DFT results

GaAl3PAs3 (Cm, #8) was studied in PBEsol, where its cell volume per atom equals 22.2 Å^3/atom.
K2MgH3F (Immm, #71) (6 GPa) was studied in r2SCAN+D4, where its cell volume per atom equals 13.2 Å^3/atom.
Rb4HgP2 (R-3m, #166) was studied in HISS, where its cell volume per atom equals 40.2 Å^3/atom.
Within r2SCAN+D3(BJ), V3HfCN3 (I4mm, #107) is found to have a cell volume per atom of 9.5 Å^3/atom.
Within HSE06+D3, ZrTeS4 (C2/m) is found to have a cell volume per atom of 24.1 Å^3/atom.
Ti2SiGeO8 (I-4m2, #119) was studied in r2SCAN+D3(BJ)-ATM, where its cell volume per atom equals 10.0 Å^3/atom.
RuAg (Pm-3m, #221) was studied in HSE06, where its cell volume per atom equals 15.1 Å^3/atom.
Within r2SCAN+D3(BJ), GeTi2SiSb2 (P-4m2, #115) is found to have a cell volume per atom of 18.0 Å^3/atom.
AlGa3N2As2 (P3m1) was studied in HSE06, where its cell volume per atom equals 16.7 Å^3/atom.
Within SevenNet-0 (machine-learned potential), MgSO4 (I-4, #82) is found to have a cell volume per atom of 17.8 Å^3/atom. In experiments on MgSO4 (Pnma), the volume is 11.39 Å³/atom (300 K, diffraction).
Within SG4, PtPbBiO6 (P312, #149) is found to have a cell volume per atom of 14.0 Å^3/atom.
Within optPBE-vdW, Mg4SbPN6 (Cm, #8) is found to have a cell volume per atom of 12.5 Å^3/atom.
MgZnS2 (I-42d, #122) was studied in mBEEF, where its cell volume per atom equals 21.4 Å^3/atom.
SrSi2 (P4/nmm) was studied in r2SCAN+D3(BJ), where its cell volume per atom equals 23.2 Å^3/atom. Experimentally, SrSi2 (P4332) has a volume of 23.04 Å³/atom (diffraction).
CsAlTe2 (C2/c) was studied in r2SCAN+D3(BJ), where its cell volume per atom equals 40.4 Å^3/atom.
Within vdW-DF-cx, Au3AsTe4 (I-42m, #121) is found to have a cell volume per atom of 30.3 Å^3/atom.
Ag4CaSb2 (R-3m) was studied in TM, where its cell volume per atom equals 21.4 Å^3/atom.
Cs4AuCuAs2 (C2/m) (+0.75% uniaxial strain along [100]) was studied in r2SCAN, where its cell volume per atom equals 35.9 Å^3/atom.
Within HSE12s, Ba4Mg2PdAuSn4 (Imm2, #44) is found to have a cell volume per atom of 33.5 Å^3/atom.
Na2ScSbTe4 (P2/m, #10) was studied in MACE-MPA-0 (machine-learned potential), where its cell volume per atom equals 30.9 Å^3/atom.
Within PBEsol, 2H delafossite YCuO2 (5 GPa) is found to have a cell volume per atom of 14.5 Å^3/atom.
Within r2SCAN, KHF2 (R-3m, #166) is found to have a cell volume per atom of 17.0 Å^3/atom. Measurements on KHF2 (I4/mcm) find a volume of 13.68 Å³/atom (diffraction).
SrCaBi2O6 (R3) (-2.25% biaxial strain in the (10-10) plane) was studied in PBEsol, where its cell volume per atom equals 14.7 Å^3/atom.
Within r2SCAN, La3P2S (C2/m) is found to have a cell volume per atom of 27.2 Å^3/atom.